{"formula": "LaAg5Se4", "sg": "C2/m", "case": "-1.6% biaxial strain in the (100) plane", "xc": "GGA-PBEsol", "E(ε) − E(0) [meV/atom]": 1.955, "average of the two in-plane principal stresses (tension taken as positive) [GPa]": -0.836}
{"formula": "orthorhombic SiO2 (silica)", "sg": "P212121", "case": "-0.5% (001) biaxial strain", "measured": "SiO2 (P212121): a = 7.09, b = 7.22, c = 7.3 Å (diffraction, on the paper's own axes); unstrained SiO2 (β-tridymite, P212121): density 2.239 g/cm³ (428 K)", "xc": "GGA-PBEsol", "lattice constant a [Å]": 7.000, "lattice parameter b [Å]": 7.099, "c lattice constant [Å]": 7.131, "density [g/cm3]": 2.252, "mean nearest-neighbour (NN) spacing [Å]": 1.620, "shortest bond length from O to its first coordination sphere [Å]": 1.620}
{"formula": "tetragonal Y2OS2", "sg": "P4/nmm", "case": "lattice parameters set to Bi2OS2 values", "xc": "HSE06+D3(BJ)", "c33 [GPa]": 121.2, "c44 [GPa]": 2.46, "isotropic Poisson ratio (VRH)": 0.368}
{"formula": "hexagonal CoHf6S2", "sg": "P-62m", "xc": "GGA-PBEsol", "incompressibility [GPa]": 150}
{"formula": "triclinic Te2O3F2", "sg": "P-1", "case": "uniaxial strain ∥ [100]: +2.4%", "xc": "HSE06+D3(BJ)", "calculated electronic band gap [eV]": 4.69}
{"formula": "D022 Pd3Ta", "case": "+1% (110) biaxial strain", "xc": "GGA-PBEsol", "DOS within ~0.2 eV of EF [states/eV per atom]": 0.359, "⟨vF⟩ [10⁵ m/s]": 5.250, "E(ε) − E(0) [meV/atom]": 3.883, "average of the two in-plane principal stresses (tension taken as positive) [GPa]": 4.293}
{"formula": "trigonal PbBa2Te3", "sg": "P-3m1", "case": "+2% (0001) biaxial strain", "xc": "GGA-PBEsol", "average volume per atom [Å³/atom]": 39.6}
{"formula": "TaPd", "sg": "P4/mmm", "xc": "SevenNet-l3i5 (machine-learned potential)", "formation energy [eV per atom]": -0.26}